DFT results

strontium diphosphate (C2/m, No. 12) / r2SCAN+D3(BJ) / cell volume per atom 14.6 Å^3/atom [measured: Sr2P2O7 (Pna21): volume = 14.42 Å³/atom (diffraction)]
Al3BAs4 (Pmm2, No. 25) / SevenNet-0 (machine-learned potential) / cell volume per atom 20.9 Å^3/atom
V7Cr (P-4m2, No. 115) / DFT-r2SCAN / cell volume per atom 13.2 Å^3/atom
RbAu3Te2 (P-3m1, No. 164) / DFT-PBEsol / lowest Γ-point phonon frequency excluding acoustic modes (imaginary reported as negative) 18.83 1/cm / ⟨ε∞⟩ 8.233 / isotropically averaged refractive index n(λ → ∞) 2.869 / birefringence Δn (ne − no) -0.344
Ti4C3N (Pm-3m, No. 221) / BEEF-vdW / cell volume per atom 10.0 Å^3/atom
GaAlNP (R3m, No. 160), biaxial ε∥ = -1%, (0001) plane / DFT-PBEsol / strain energy per atom 2.215 meV per atom / average in-plane normal stress (+ tensile, − compressive) -2.269 GPa
ZrMo2N3 (P-6m2, No. 187), at the lattice parameters of ZrNb2N3 / DFT-PBEsol / mean density of states in a window of roughly ±0.4 eV centred on EF 0.560 states/eV per atom
beta-gallium(III) oxide, biaxial ε∥ = +1.5%, (010) plane / PET-OMAD-S (machine-learned potential) / strain energy per atom 5.076 meV per atom / average in-plane normal stress (+ tensile, − compressive) 4.990 GPa